Calculated properties

Calculations on IrTe2Cl (Pca21) with r²SCAN with spin-orbit coupling yield a VB-edge spin splitting Δ$_v$ from r2SCAN of 112 meV, a r2SCAN spin splitting at the conduction band minimum of 23 meV and a ΔE$_{valley}$ (VBM, r2SCAN) of 0.000 meV.
With r2SCAN, we obtain for fluorite PaO$_2$ a total magnetic moment per atom of 0.00 μB/atom.
With r²SCAN+rVV10, we obtain for Cs4CuO3 (Immm) a V/N of 26.7 Å^3/atom.
Calculations on hexagonal TlPdF$_3$ (P6$_3$/mmc) with r2SCAN yield a maximum magnetic moment on an individual atom of 1.27 Bohr magnetons, a magnetisation μ$_{0M}$ of 0.00 T and a min(E$_{non}$-FM) − E$_{FM}$ of -488 meV per magnetic atom.
Calculations on orthorhombic BaZnS$_2$ (Pnma) with r²SCAN+rVV10 yield a ΔE$_f$ of -1.70 eV/atom.
With r²SCAN+rVV10, we obtain for trigonal ScBeSiH (P3m1) a total magnetic moment per atom of 0.00 μB/atom.
Calculations on Li2ZnBO2(BO3) (Cmc21) (gap: HSE06, wavelength: 589, thickness: 500) with r2SCAN yield a computed Kane energy at the minimum direct band gap of 0.00 eV.
Calculations on GdAu3 (Pm-3m) with r2SCAN yield a density ρ of 15.02 g cm⁻³, an energy relative to competing phases of 191 meV per atom, an atomisation energy per atom of 4.10 eV/atom and a density of states at the Fermi level of 0.36 per eV per atom.
With r²SCAN+U, we obtain for GaAl2CrO6 (R3) a computed direct band gap of 3.94 eV.
Calculations on rhombohedral CaCu$_4$P$_2$ (R-3m) with PBE yield a V/N of 15.1 Å^3/atom.
Calculations on Al5C3N (P63/mmc) with PBE yield a ΔE$_f$ of -0.33 eV/atom.
Calculations on tetragonal KVFeAs$_2$ (I-4m2) with r2SCAN (remark: the magnetic order is undecided) yield a total magnetic moment per atom of 0.40 μB/atom.
With r²SCAN+rVV10, we obtain for tetragonal Lu$_2$HfH$_2$O$_4$ (P4$_2$/nmc) a ΔE$_f$ of -2.88 eV/atom.
Calculations on RhO(OH) (Pmn21) with HSE06 yield a computed bandgap energy of 2.80 eV.
With r2SCAN, we obtain for orthorhombic BaAl$_2$Se$_4$ (Cccm) a ΔE$_f$ of -1.53 eV/atom.
With r²SCAN+U fit to orders, mean field, we obtain for MnF3 (P312) (transition: Curie) a Curie temperature T$_C$ in the mean-field approximation (energy-mapping method) of 380 K.
With r2SCAN, we obtain for orthorhombic Mo$_{13}$Fe$_3$Pt$_{16}$ (Cmmm) a density ρ of 15.72 g cm⁻³, an energy relative to competing phases of 92 meV per atom, an atomisation energy per atom of 5.82 eV/atom and a density of states at the Fermi level of 0.70 per eV per atom.
Calculations on tetragonal NiZnGe (I4/mmm) with r2SCAN yield a modulus of rigidity of 46 GPa and a Young modulus of 123 GPa.
With HSE06, we obtain for rhombohedral LiLaTeF$_2$ (R-3m) a computed bandgap energy of 3.43 eV.
With PBE, we obtain for triclinic Bi$_2$MnS$_4$ (P-1) a maximum magnetic moment on an individual atom of 4.13 Bohr magnetons, a magnetisation μ$_{0M}$ of 0.00 T and a min(E$_{non}$-FM) − E$_{FM}$ of -37 meV per magnetic atom.
Calculations on tetragonal K$_{35}$PtF$_{39}$ (P4/m) with r²SCAN+rVV10 yield a V/N of 19.2 Å^3/atom.
Calculations on monoclinic ZnMn$_2$F$_6$ (C2/m) (transition: Curie) with r²SCAN fit to orders, Monte Carlo yield a Curie temperature from energy mapping of 41 K.
Measurements on Ni0.5Pt0.5 (alloy, Fm-3m) find an ordered moment of 0.28 μB (for Ni, magnetic diffuse neutron scattering). Measurements on NiPt (disordered, Fm-3m) find a saturation moment per atom of 0.25 μB (disordered, vibrating sample magnetometer). Calculations on L10 NiPt (P4/mmm) with r2SCAN yield a maximum magnetic moment on an individual atom of 0.97 Bohr magnetons, a magnetisation μ$_{0M}$ of 0.57 T, a modulus of the electron spin polarization P(E$_F$) of 61 % and a min(E$_{non}$-FM) − E$_{FM}$ of 37 meV per magnetic atom.
With r2SCAN, we obtain for cubic LiVRh$_2$ (Fm-3m) a ΔE$_f$ of -0.45 eV/atom.
Calculations on orthorhombic CaAuIn$_2$ (Cmcm) with PBE yield a density ρ of 7.94 g cm⁻³, an energy relative to competing phases of -23 meV per atom, an atomisation energy per atom of 2.93 eV/atom and a density of states at the Fermi level of 0.30 per eV per atom.
With derived from G0W0 with the Bethe-Salpeter equation (from r²SCAN), we obtain for orthorhombic LiAlS$_2$ (Pna2$_1$) a computed absolute deviation of the optical gap from 5.2 eV of 0.57 eV.
With r²SCAN+rVV10, we obtain for triclinic Na$_2$CuAuBr$_6$ (P1) a ΔE$_f$ of -0.86 eV/atom.
Calculations on orthorhombic Cs$_2$Cu$_2$ZrSe$_4$ (C222) with r²SCAN+rVV10 yield a modulus of rigidity of 20.3 GPa and a Young modulus of 50 GPa.
Calculations on monoclinic LaYAl$_2$ (P2$_1$/m) with r2SCAN yield a computed bandgap energy of 0.00 eV.
Calculations on tetragonal PbIBr (I4/m) with PBE yield a ΔE$_f$ of -0.80 eV/atom.
Calculations on monoclinic BaSi$_5$PN$_9$ (Cm) (gap: G0W0, wavelength: 589, thickness: 500) with r2SCAN yield a computed Kane energy at the minimum direct band gap of 0.02 eV.
Calculations on monoclinic (C$_4$H$_7$N)$_2$(Br$_2$) (C2/m) with r²SCAN+D4 yield a ΔE$_f$ of -0.07 eV/atom.